Simulation summary

At the PBE+D3(BJ) level, ordered GaTe0.5Se0.5 (P-3m1, #164) (-1.2% uniaxial deformation along [0001]) shows a computed minimum direct band gap of 0.311 eV. Experiment gives GaTe0.5Se0.5 (alloy, monoclinic, C2/m) a band gap of 1.8 eV (nanostructure, photoluminescence).

At the HSE06@PBE level, TaSbO5 (Cmmm, #65) (at 20 GPa) shows a computed minimum direct band gap of 2.798 eV.

According to PBEsol, a 2D sheet of SnS (at the lattice parameters of SnSe) has a computed minimum direct band gap of 1.378 eV.

According to PBE0@PBE, Sb2Se3 (Pnma) (+2% biaxial strain in the (100) plane, other dimensions held) has a computed minimum direct band gap of 1.940 eV. When unstrained Sb2Se3 (orthorhombic, Pnma) is measured, the smallest direct gap is 1.17 eV (298 K).

According to GW (G0W0 from PBE), galena (PbS) (Fm-3m, #225) (shear strain of +1.2% between the [001] and [110] directions) has a computed minimum direct band gap of 0.776 eV. Experiment gives unstrained PbS (rocksalt, Fm-3m) a smallest direct gap of 0.41 eV (300 K, direct).

At the AM05 level, TaVO5 (P1) (on the lattice of TaNbO5) shows a computed minimum direct band gap of 1.611 eV.

According to LDA, Zn6S2Se3Te (Cm, #8) (uniaxial strain ∥ [010]: -3.6%, transverse dimensions constant) has a computed minimum direct band gap of 0.845 eV.

At the GLLB-SC level, InSc2N3 (I4/mmm, #139) (uniaxial strain ∥ [110]: +1.5%, transverse dimensions constant) shows a computed minimum direct band gap of 2.106 eV.

At the PBE0 level, Ge3Si5 (P3m1) (+2.25% shear strain between [1-100] and [0001]) shows a computed minimum direct band gap of 2.003 eV.

At the LAK level, HfTi3O8 (P2/m) (-0.5% biaxial strain in the (001) plane) shows a computed minimum direct band gap of 2.588 eV.

At the PBE level, GeHf5N8 (I-4, #82) (-1.5% isotropic strain within the (001) plane) shows a computed minimum direct band gap of 1.929 eV.

At the HSE06 level, Si4C3Ge (P63mc, #186) shows a computed minimum direct band gap of 0.640 eV.

According to HSE06@PBE, Zn3CdSTe3 (Pm, #6) has a computed minimum direct band gap of 1.511 eV.

According to HSE06@PBE, In2GaP2As (Imm2) has a computed minimum direct band gap of 1.448 eV.

According to HSE06, Cu4CdMgSi2Se8 (Pm, #6) has a computed minimum direct band gap of 1.837 eV.

At the r²SCAN level, NiNa2F6 (Fm-3m, #225) shows a computed minimum direct band gap of 2.251 eV.

According to HSE06@PBE, willemite-II Si3N4 (-1.2% uniaxial deformation along [111]) has a computed minimum direct band gap of 5.593 eV. In the lab, unstrained Si3N4 (cubic spinel, Fd-3m) shows a band gap of 4.8 eV (powder, soft X-ray absorption and emission spectroscopy).

At the GW (G0W0 from PBEsol) level, CuPt-ordered Ga0.5Al0.5As (R3m, #160) (-2.25% uniaxial deformation along [0001]) shows a computed minimum direct band gap of 1.588 eV.

At the r²SCAN level, CsK3Cl4 (Pm-3m) (+1.6% biaxial strain in the (001) plane) shows a computed minimum direct band gap of 5.157 eV.

At the HSE06+D3(BJ) level, ordered ZnS0.5Te0.5 (P3m1, #156) shows a computed minimum direct band gap of 1.338 eV.

According to PBEsol, ZnCdSeTe (P3m1, #156) (-0.8% uniaxial deformation along [11-20]) has a computed minimum direct band gap of 0.632 eV.

According to PBE, Au3Rb3Sb2 (R-3m, #166) (uniaxial strain ∥ [0001]: -2.25%, transverse dimensions constant) has a computed minimum direct band gap of 1.154 eV.

According to LDA, cubic TaNaO3 (at 8 GPa) has a computed minimum direct band gap of 2.985 eV. Experimentally, TaNaO3 (perovskite, Pnma) at ambient pressure has a band gap of 4.0 eV (powder, solid-state synthesis at 850 °C).

According to PBE0@PBE, CaBa2TeO6 (Fm-3m, #225) has a computed minimum direct band gap of 5.843 eV.